Simulation summary

## ordered Cd0.5Hg0.5S (space group #31), (110) facet, 14.6 Å thin film
PBE results
E_vac − E_CBM: 4.92 eV

## NbW2CN2 (space group #187), neutral W on the Nb site (W_Nb), 24-atom host supercell, chemical potentials taken from the elemental phases
PBEsol results
defect formation enthalpy ΔH_f: 2.12 eV

## LaCu2Ge2 (space group #139), neutral H interstitial defect (H_i), 25-atom supercell
r2SCAN results
average DOS within approximately ±0.4 eV of the Fermi level: 0.229 states/eV per atom

## InGaAlN3 (space group #8), (010) facet, 4.9 Å thin film
PET-OMat-S (machine-learned potential) results
γ_surf: 1.71 J m-2

## YNi2Si2 (space group I4/mmm)
MACE-MPA-0 (machine-learned potential) results
mean atomic volume: 15.2 Å3/atom
expt.: volume 14.97 Å³/atom (diffraction)

## Ti2InC MAX phase, neutral C interstitial (C_i), 32-atom supercell
PBEsol results
maximum host-atom displacement: 0.179 Å

## orthorhombic PdGe, (010) facet, 3.5 Å thin film
PBE results
work function: 4.45 eV

## Li2Si (space group #166), Si-site In (In_Si), sublattice concentration 1/8
PBEsol results
average DOS within approximately ±0.4 eV of the Fermi level: 0.197 states/eV per atom